First-principles data

Formula & Symmetry & Case & experiment & Theory & Remark & Result \\
\hline
ordered In0.5Ga0.5N & P3m1, trigonal & ordered, space group P3m1, 12% unlike pairs & - & DFT-PBEsol & - & volumetric mass density 6.584 g/cm³; average nearest-neighbour interatomic distance 2.018 Å; lattice constant a 3.353 Å; cell parameter along the c axis 22.02 Å \\
rutile hafnium oxide & - & - & - & DFT-PBEsol & - & average nearest-neighbour interatomic distance 2.087 Å; lattice constant a 4.839 Å; cell parameter along the c axis 3.215 Å; average of the 6 shortest interatomic distances from the Hf site 2.089 Å \\
fcc nickel & - & magnetic moments reversed on every other (001) plane & Ni (fcc, Fm-3m): density = 8.9 g/cm³ (298 K) & DFT-PBEsol & - & volumetric mass density 9.409 g/cm³; average nearest-neighbour interatomic distance 2.446 Å \\
ordered TiSi0.75Ge0.25 & Cmmm, orthorhombic & +2.4% [010]/[001] shear strain & - & DFT (LDA) & - & average nearest-neighbour interatomic distance 2.587 Å; minimum first-shell distance around Si 2.561 Å; maximum distance from Si to its first-shell neighbors 2.856 Å \\
fcc platinum & - & 4.5 GPa & Pt (Fm-3m) at ambient pressure: plasma energy = 6.6 eV (300 K, infrared Drude fit) & DFT-PBEsol & - & mean density of states in a window of roughly ±0.2 eV centred on EF 1.726 states/eV per atom; avg. Fermi velocity vF 4.467 10⁵ m/s; Drude ħω_p (rms average over x, y and z) 9.027 eV; directionally averaged resistivity–mean free path product 3.407 10⁻¹⁶ Ω m² \\
LuAgOS & I-4m2, tetragonal & - & - & DFT-PBE & - & volumetric mass density 7.765 g/cm³; average nearest-neighbour interatomic distance 2.455 Å; lattice constant a 5.144 Å; cell parameter along the c axis 10.70 Å; average Lu-site bond length (first coordination sphere) 2.515 Å \\
ordered Sn0.25Ge0.5Si0.25O2 & Imm2, orthorhombic & - & - & SCAN & doubtful: it includes the strain energy of another functional's geometry & formation enthalpy -2.08 eV/atom \\
MnP-type nickel monosilicide & - & - & a = 5.15, b = 3.35, c = 5.6 Å (powder, X-ray diffraction, on the paper's own axes), density = 5.86 g/cm³ (B31 (MnP type)) & DFT (LDA) & - & lattice constant a 5.041 Å; b 3.348 Å; cell parameter along the c axis 5.462 Å; volumetric mass density 6.253 g/cm³; average nearest-neighbour interatomic distance 2.243 Å; minimum first-shell distance around Si 2.243 Å \\
ferroelectric LiTaO3 & R3c & +2.25% biaxial strain in the (0001) plane & unstrained LiTaO3 (R3c): a = 5.154, c = 13.781 Å (single crystal, 298 K, congruent composition); unstrained LiTaO3 (trigonal, R3c): density = 7.45 g/cm³ (single crystal, 298 K) & DFT-PBEsol & - & lattice constant a 5.260 Å; cell parameter along the c axis 13.60 Å; volumetric mass density 7.213 g/cm³; average nearest-neighbour interatomic distance 1.966 Å; minimum first-shell distance around Ta 1.930 Å; maximum distance from Ta to its first-shell neighbors 2.061 Å \\
CaGaGeH & P3m1 & +2% biaxial strain in the (0001) plane & - & DFT-PBE & - & hole effective mass (harmonic mean over directions) 0.116 mₑ; energy difference ΔE with respect to the unstrained lattice 6.574 meV per atom; half-trace of the in-plane stress tensor (compression negative) 2.902 GPa \\
AsAlO3 & R3m, rhombohedral & - & - & PBEsol+D3(BJ) & - & hole effective mass (harmonic mean over directions) 1.341 mₑ; Voigt–Reuss–Hill shear modulus 61.62 GPa; polycrystalline Young's modulus (Hill) 157.8 GPa; elastic stiffness c11 276.3 GPa; elastic stiffness c12 116.6 GPa \\
AgPO3 & R3m & - & - & DFT-PBEsol & doubtful: the cell is unstable against strain in DFT & elastic stiffness c11 50.35 GPa; elastic stiffness c12 37.28 GPa; elastic stiffness c13 3.39 GPa; elastic stiffness c33 23.53 GPa; elastic stiffness c44 -5.45 GPa \\
ordered Hg0.2Cd0.8S0.8Se0.2 & I-4m2, tetragonal & - & - & PET-OMAD-S (machine-learned potential) & without LO-TO splitting & top zone-centre optical mode 279 1/cm \\
Hf2N2FBr & - & 2D form & - & r2SCAN+rVV10 & doubtful & ionization potential (IP) 6.76 eV \\
ordered Ga0.5Al0.5Sb0.75As0.25 & Amm2, orthorhombic & - & - & PET-OMat-S (machine-learned potential) & - & formation enthalpy -0.20 eV/atom \\
indium sulfide (In2S3) & R-3m, rhombohedral & - & In2S3 (I41/amd): formation enthalpy = -355.6 kJ/mol (298 K) & PBE+D3(BJ) & - & formation enthalpy -0.67 eV/atom \\
MoW2GeSi5 & Cm, monoclinic & - & - & DFT-PBE & - & calculated electronic band gap 0.00 eV \\
PbSn & R-3m & - & - & DFT-PBE & without LO-TO splitting & top zone-centre optical mode 77 1/cm \\
ordered Hg0.25Zn0.75S0.5Te0.5 & P3m1, trigonal & - & - & DFT-PBEsol & - & lattice constant a 4.133 Å; cell parameter along the c axis 27.14 Å; volumetric mass density 5.925 g/cm³; average nearest-neighbour interatomic distance 2.454 Å \\
NbW3Se8 & Pmm2, orthorhombic & -2% (010) biaxial strain & - & DFT (LDA) & doubtful & mean density of states in a window of roughly ±0.4 eV centred on EF 0.283 states/eV per atom \\
Sn3S2Se4 & - & 2D form & - & DFT-PBEsol & doubtful & ionization potential (IP) 6.23 eV \\
TaNbN2 & C2/m & -2.4% uniaxial strain along [100] & - & DFT-r2SCAN & - & calculated electronic band gap 0.00 eV \\
ordered PtNiGe0.5Si1.5 & Pm, monoclinic & - & - & PET-OMat-S (machine-learned potential) & - & lowest zone-centre optic mode frequency (negative when imaginary) 74.40 1/cm \\
silica (SiO2) & C2/c, monoclinic & -1.6% (010) biaxial strain & - & DFT-PBE & doubtful & hole effective mass (harmonic mean over directions) 2.938 mₑ \\
AsNbO4 & Pmn21, orthorhombic & +1.2% uniaxial deformation along [001] & - & PBE+D3(BJ) & - & cell volume per atom 15.0 Å3/atom \\
TiMo2NiSi4 & Pm & -1% uniaxial strain along [100] & - & DFT-PBE & - & mean density of states in a window of roughly ±0.2 eV centred on EF 0.493 states/eV per atom; energy difference ΔE with respect to the unstrained lattice 1.109 meV per atom; uniaxial normal stress (compression negative) -2.409 GPa \\
Er4V4In7 & I4/mmm, tetragonal & - & - & DFT-PBE & - & lattice constant a 15.27 Å; cell parameter along the c axis 5.922 Å \\
FeCoNi2 & C2/m, monoclinic & - & - & SevenNet-l3i5 (machine-learned potential) & - & formation enthalpy -0.05 eV/atom \\
CoAlO3 & R-3, rhombohedral & 9 GPa & - & PET-MAD-S 1.6 (machine-learned potential) & - & cell volume per atom 8.2 Å3/atom \\
MoSSe & P-6m2, hexagonal & ordered, space group P-6m2, 5% unlike pairs & - & GFN1-xTB (tight binding) & doubtful: it relaxed to a cell whose proportions differ from the given one's by over 8% & relative energy E_rel (reference: P3m1 ordering) 2.665 meV per atom \\
Ti3VC2N2 & R-3m, rhombohedral & +1.6% uniaxial deformation along [0001] & - & PET-OMAD-S (machine-learned potential) & - & energy difference ΔE with respect to the unstrained lattice 2.624 meV per atom; uniaxial normal stress (compression negative) 5.668 GPa \\
VNb5N6 & P-6m2, hexagonal & -2% (11-20) biaxial strain & - & DFT-PBE & - & calculated electronic band gap 0.00 eV \\